DFT results

When monoclinic InSe ((001) in-plane biaxial strain of +3.6%) is calculated with PBE+D3(BJ), the volume is 26 Å³ per atom.
As measured, SiC (24-layer polytype, R3m) has a volume of 10.37 Å³/atom (diffraction). When 4H-SiC in No. 186 is calculated with non-SCC DFTB (tight binding), the volume is 11 Å³ per atom.
In experiments on unstrained MoN (P63mc), the volume is 10.01 Å³/atom (diffraction). When NiAs-type MoN in No. 194 (-1.2% [0001] uniaxial strain) is calculated with DFT-LDA, the volume is 10 Å³ per atom.
When rocksalt SrTe is calculated with DFT (PBE), the volume is 38 Å³ per atom.
When CoPt$_2$Ni$_2$Si$_4$ in No. 156 (+1% [0001] uniaxial strain) is calculated with SevenNet-0 (machine-learned potential), the volume is 14 Å³ per atom.
Experimentally, TiC (Fm-3m) has a volume of 10.13 Å³/atom (diffraction). When rocksalt TiC in No. 225 is calculated with DFT-LDA, the volume is 10 Å³ per atom.
When CuPt-type InGaP$_2$ is calculated with PET-OMAD-S (machine-learned potential), the volume is 23 Å³ per atom.
When Mo5B2Si (I4/mcm) is measured, the volume is 12.46 Å³/atom (diffraction). When T2-Mo$_5$B$_2$Si is calculated with r2SCAN meta-GGA, the volume is 13 Å³ per atom.